Simulation summary

According to G0W0 with spin-orbit coupling, the titanium tin oxide TiSn7O16 (Immm, no. 71) has a computed band gap of 3.7 eV.

At the r2SCAN level, the (11-24) face of yuanjiangite (AuSn) shows a work function of 4.7 eV.

At the r2SCAN level, Mn3ScO6 (P-1) shows a density of 4.68 g/cm³, an energy above competing phases of 20 meV/atom and a cohesive energy of 5.59 eV/atom.

At the PBEsol level, MgMo2CN2 (P63/mmc, no. 194) shows a volume of 10 Å³ per atom.

At the r2SCAN level, Pd3TeO6 (C2/m, no. 12) shows a bulk modulus of 139 GPa.

According to r2SCAN+rVV10, the (111) surface of LaOsGe3 (I4mm) has a surface energy of 1.6 J/m².

According to r2SCAN, the terbium aluminum carbide TbAl2C2 (P-3m1, no. 164) has a width of the clear window above the lowest plasmon of 0.04 eV, a width of the hyperbolic range of photon energy of 1.44 eV, a chroma C* of 5, a lightness L* of 57, a redness a* of 3 and a yellowness b* of 4.

At the HSE06 level, Sr8Sb4SeS (I-4) shows a computed band gap of 1.7 eV.

At the r2SCAN, Reuss's bound at 300 K level, the scandium cobalt carbide ScCoC2 (P4/nmm, no. 129) shows a Reuss bulk modulus at 300 K by r2SCAN of 206.6 GPa.

At the r2SCAN level, the (10-17) surface of V3ON (R-3) shows a surface energy of 1.9 J/m².

At the r2SCAN+rVV10 level, RbNbSe3 (P212121) shows a net moment of 0.0 μB per atom.

At the r2SCAN+rVV10 level, Ag3SnGe3SiP6 (Cm) shows a density of 5.23 g/cm³, an energy above competing phases of -1 meV/atom and a cohesive energy of 3.76 eV/atom.

Experiment gives YNiSb (F-43m) a volume of 20.96 Å³/atom (diffraction). At the r2SCAN level, the yttrium nickel antimonide YNiSb (P63mc, no. 186) shows a volume of 21 Å³ per atom.

At the Meep, on r2SCAN with the gap of HSE06 level, Ca2TeBr2 (P-3m1, no. 164) shows a wire-grid extinction ratio at 193 nm of 35.9 dB and a wire-grid transmittance at 193 nm of 25 %.

At the Eliashberg theory (on r2SCAN's linear response, with PBEsol's spin-orbit correction) level, titanium tritelluride (P21/m, no. 11) (spin-orbit: if heavy) shows a coherence length without defects in r2SCAN, with any correction for spin-orbit coupling of 263 nm and a product of λ and the phonons' mean square energy in r2SCAN, with any correction for spin-orbit coupling of 114 meV².

According to PBEsol, the hafnium titanium tin boride Hf2TiSnB4 (R-3m, no. 166) has a density of 9.76 g/cm³, an energy above competing phases of 66 meV/atom and a states at Fermi level of 0.29 per eV per atom.